SrO [P42/mnm] | DFT-HSE06 | volume per atom 22.6 A^3/atom [lab value: SrO (Fm-3m): volume = 17.18 Å³/atom (diffraction)]
vacancy-ordered double perovskite Cs₂SnBr₆ [Fm3̄m] | PBEsol+D3(BJ)-ATM | volume per atom 32.4 A^3/atom
BeZnSe₂ [Pmn2₁] | DFT-PBEsol | volume per atom 19.4 A^3/atom
Ni3PdIn8 [Pm-3m] | DFT-PBEsol | volume per atom 19.8 A^3/atom
CaMgGa₂Al [F222] | TM | volume per atom 20.3 A^3/atom
ZrSSe [P3m1] | rVV10 | volume per atom 24.6 A^3/atom
AlBN₂ [R3m], 3 GPa | DFT-PBEsol | volume per atom 8.1 A^3/atom
Ta3Pt [Pm-3n] | DFT-r2SCAN | volume per atom 17.3 A^3/atom
Li4CdN2 [R-3m] | DFT-r2SCAN | volume per atom 11.0 A^3/atom
Pb3SnSTe3 [R3m], +1% uniaxial strain along [0001] | DFT-PBEsol | volume per atom 30.8 A^3/atom
NaY₂AgSe₄ [P2/m], -2% [010] uniaxial strain | DFT-PBEsol | volume per atom 23.7 A^3/atom
Fr6Te2SeS [P3] | DFT-r2SCAN | volume per atom 50.5 A^3/atom